Simulation summary

Formula & Space group & Case & experiment & Method & Remark & Calculated smallest direct gap [eV] \\
\hline
Sr3Zr2TiO9 & #65 & - & - & PBE0+D3(BJ)-ATM & - & 5.222 \\
InBN2 & #156 & - & - & DFT (LDA) & - & 0.423 \\
tetragonal lanthanum oxyfluoride & - & -2.4% uniaxial deformation along [110] & - & HSE06@PBE & - & 7.070 \\
Na5LiS6 & #38 & - & - & HSE06@PBE & - & 2.712 \\
hexagonal yttrium orthoaluminate & - & - & - & HSE06@PBE & - & 5.748 \\
Mg3Zn5O8 & #6 & - & - & HSE06@PBE & - & 3.403 \\
SnSb2O6 & #146 & +1% uniaxial deformation along [11-20] & - & HSE06@PBE & - & 3.085 \\
LiSbO2 & P3m1 & - & - & r²SCAN+rVV10 & doubtful: it relaxed to a cell whose proportions differ from the given one's by over 8% & 2.603 \\
cadmium sulfide (CdS) & #194 & under biaxial strain of +1% in the (11-20) plane & unstrained CdS (P63mc): band gap 2.42 eV (bulk) & DFT-PBEsol & - & 0.301 \\
MgGeO2 & #99 & same cell size and shape as MgSnO2 & - & PBE0@PBE & - & 4.124 \\
Y5LuTa2O14 & #12 & same cell size and shape as LaY5Ta2O14 & - & mBJ & - & 4.598 \\
HfSSe & #156 & +2% biaxial strain parallel to (0001), zero out-of-plane strain & - & GW (G₀W₀@PBE) & - & 2.551 \\
HfWO5 & #5 & +3.6% biaxial strain parallel to (100), zero out-of-plane strain & - & HSE06@PBE & - & 4.032 \\
TiHfO4 & #216 & - & - & r²SCAN+rVV10 & - & 4.596 \\
wurtzite magnesium telluride & - & - & band gap 3.49 eV (β, wurtzite, direct) & DFT-PBE & - & 2.367 \\
Si3N4 & I-43d & on the lattice of Ge3N4 & unstrained Si3N4 (Fd-3m): band gap 5.05 eV & DFT-r2SCAN & - & 3.195 \\